First-principles data

Calculations on BaNd$_2$O$_5$Zn (I4/mcm, no. 140) with r2SCAN0 yield a lattice constant a of 6.746 angstrom and a cell length c of 11.504 angstrom. In the lab, BaNd2O5Zn (I4/mcm) shows a = 6.763, c = 11.542 Å (300 K, neutron and synchrotron X-ray powder diffraction).
Calculations on NaYTe4O10 (P42/nbc) with r2SCAN+D4 yield a lattice constant a of 8.934 angstrom and a cell length c of 13.377 angstrom. Measurements on NaYTe4O10 (P42/nbc) find a = 8.934, c = 13.485 Å (298 K, diffraction).
With B3LYP, we obtain for InO$_3$Y (P6$_3$cm, no. 185) a lattice constant a of 6.336 angstrom and a cell length c of 12.353 angstrom. In the lab, it shows a = 6.26, c = 12.249 Å (diffraction).
With BEEF-vdW, we obtain for CCuNS (Pbca, no. 61) a lattice constant a of 6.836 angstrom, a lattice constant b of 11.094 angstrom and a cell length c of 7.336 angstrom. As measured, it has a = 6.662, b = 10.994, c = 7.224 Å (diffraction, on the paper's own axes).
Calculations on Eu (Im$\bar{3}$m, no. 229) with BLYP yield a lattice constant a of 4.458 angstrom.
Calculations on CuMnO$_2$ (C2/m, no. 12) with optB86b-vdW yield a lattice constant a of 5.555 angstrom, a lattice constant b of 2.866 angstrom, a cell length c of 5.905 angstrom and an interaxial angle β of 103.53 degrees. Measurements on it find a = 5.592, b = 2.883, c = 5.892 Å (on the paper's own axes).
With HSE06 hybrid DFT, we obtain for Cu a lattice constant a of 3.632 angstrom. Experiment gives Cu (Fm-3m) a = 3.615 Å (fcc).
With revPBE, we obtain for Cr$_2$O$_8$Sr$_3$ (R$\bar{3}$m, no. 166) a lattice constant a of 5.706 angstrom and a cell length c of 20.414 angstrom. As measured, it has a = 5.572, c = 20.172 Å (trigonal R-3m, 300 K, powder XRD).
With SCAN, we obtain for δ-Er$_2$S$_3$ (P2$_1$/m, no. 11) a lattice constant a of 10.022 angstrom, a lattice constant b of 3.959 angstrom, a cell length c of 17.441 angstrom and an interaxial angle β of 98.56 degrees.
With DFT (PBE), we obtain for alpha-O$_2$Te (P4$_1$2$_1$2, no. 92) a lattice constant a of 4.997 angstrom and a cell length c of 7.654 angstrom. Experimentally, it has a = 4.81, c = 7.613 Å (paratellurite, tetragonal).
With optB86b-vdW, we obtain for SeCl4 (C2/c) a lattice constant a of 16.266 angstrom, a lattice constant b of 9.996 angstrom, a cell length c of 14.584 angstrom and an interaxial angle β of 116.73 degrees.
With revPBE, we obtain for Ti2GeC MAX phase (P63/mmc) a lattice constant a of 3.103 angstrom and a cell length c of 13.093 angstrom. Experimentally, it has a = 3.07, c = 12.93 Å (MAX phase).
With DFT (PBEsol), we obtain for dolomite C$_2$CaMgO$_6$ a lattice constant a of 4.812 angstrom and a cell length c of 15.891 angstrom. When C2CaMgO6 (R-3) is measured, a = 4.81, c = 16.01 Å (dolomite).
Calculations on Ba$_4$LiO$_{12}$Ta$_3$ (P6$_3$mc, no. 186) with revPBE+D3 yield a lattice constant a of 5.803 angstrom and a cell length c of 19.150 angstrom. In the lab, Ba4LiO12Ta3 (P63mc) shows a = 5.802, c = 19.085 Å (8H perovskite).
With DFT (PBEsol), we obtain for Bi$_2$Cl$_3$Cs$_3$I$_6$ (P$\bar{3}$m1, no. 164) a lattice constant a of 8.190 angstrom and a cell length c of 9.931 angstrom. Measurements on it find a = 8.244, c = 10.034 Å (trigonal layered <111> halide perovskite, 300 K, synchrotron powder XRD refinement).
Calculations on CeVO4 (I41/amd) with optB88-vdW yield a lattice constant a of 7.341 angstrom and a cell length c of 6.481 angstrom. Experimentally, it has a = 7.399, c = 6.496 Å (300 K, powder XRD).
Calculations on LiBO2 (P21/c) with rVV10 yield a lattice constant a of 5.853 angstrom, a lattice constant b of 4.396 angstrom, a cell length c of 6.400 angstrom and an interaxial angle β of 115.15 degrees. In the lab, it shows a = 5.853, b = 4.346 Å (monoclinic, infinite BO2 chains, single crystal, P2_1/c setting, single-crystal XRD, on the paper's own axes).
With DFT-LDA, we obtain for Br$_3$Ga (P2$_1$/c, no. 14) a lattice constant a of 8.583 angstrom, a lattice constant b of 5.358 angstrom, a cell length c of 10.546 angstrom and an interaxial angle β of 107.53 degrees.
With DFT (PBE), we obtain for L12 Fe3Pt (Pm-3m) a lattice constant a of 3.738 angstrom. In the lab, it shows a = 3.727 Å (Cu3Au type (L1_2)).
Calculations on Te$_3$Y (Cmcm, no. 63) with r2SCAN+rVV10 yield a lattice constant a of 4.271 angstrom, a lattice constant b of 25.746 angstrom and a cell length c of 4.363 angstrom.
Calculations on rock-salt SrS (Fm-3m) with rev-vdW-DF2 yield a lattice constant a of 6.008 angstrom. Experiment gives it a = 6.008 Å (NaCl type).
With HSE06 hybrid DFT, we obtain for EuO$_4$W (I4$_1$/a, no. 88) a lattice constant a of 5.447 angstrom and a cell length c of 11.983 angstrom. Experimentally, it has a = 5.411, c = 11.936 Å (scheelite type).
Calculations on KO$_3$V (Pbcm, no. 57) with r2SCANh yield a lattice constant a of 5.186 angstrom, a lattice constant b of 10.670 angstrom and a cell length c of 5.640 angstrom. In the lab, it shows a = 5.176, b = 10.794, c = 5.68 Å (diffraction, on the paper's own axes).
With PBE0, we obtain for C$_6$CrO$_6$ (Pnma, no. 62) a lattice constant a of 12.603 angstrom, a lattice constant b of 11.683 angstrom and a cell length c of 6.733 angstrom. Experimentally, it has a = 11.474, b = 10.894, c = 6.189 Å (11 K, diffraction, on the paper's own axes).
With vdW-DF-cx, we obtain for rock-salt ThC (Fm-3m) a lattice constant a of 5.312 angstrom. Experimentally, ThC (Fm-3m) has a = 5.34 Å (fcc).
With HSE06 hybrid DFT, we obtain for HfPtSn (F-43m) a lattice constant a of 6.324 angstrom. When HfPtSn (F-43m) is measured, a = 6.31 Å (diffraction).
With DFT-LDA, we obtain for BaGd$_2$O$_5$Zn (Pnma, no. 62) a lattice constant a of 12.251 angstrom, a lattice constant b of 5.666 angstrom and a cell length c of 7.014 angstrom. In experiments on BaGd2O5Zn (Pnma), a = 12.494, b = 5.774, c = 7.157 Å (diffraction, on the paper's own axes).
With DFT (PBE), we obtain for Ba$_2$CuO$_6$Te (C2/m, no. 12) (remark: it relaxed far from the starting structure) a lattice constant a of 10.751 angstrom, a lattice constant b of 5.717 angstrom, a cell length c of 10.233 angstrom and an interaxial angle β of 105.67 degrees.
Calculations on Co$_2$GeMn (Fm$\bar{3}$m, no. 225) with r2SCAN0 yield a lattice constant a of 5.913 angstrom. In experiments on it, a = 5.74 Å (L2_1 Heusler).
Calculations on α-Ti with SCAN yield a lattice constant a of 2.928 angstrom and a cell length c of 4.626 angstrom. When it is measured, a = 2.95, c = 4.683 Å (α, hcp, commercially pure).
With revPBE, we obtain for MgCu2-type NdPt$_2$ a lattice constant a of 7.845 angstrom. Measurements on it find a = 7.694 Å (diffraction).
With rVV10, we obtain for LiClO4 (Pnma) a lattice constant a of 8.691 angstrom, a lattice constant b of 6.748 angstrom and a cell length c of 4.823 angstrom. In the lab, it shows a = 8.657, b = 6.913, c = 4.832 Å (diffraction, on the paper's own axes).